Calculated properties

Formula	Space group	Functional	Result	experiment
rhombohedral PbZrO<sub>3</sub>	R3c	PBE	net magnetic moment μ 0.00 Bohr magnetons per atom	-
RbZn4As3	R-3m	r2SCAN	volume per atom 22.6 Å³/atom	RbZn4As3 (P4/mmm): volume = 22.52 Å³/atom (200 K, diffraction)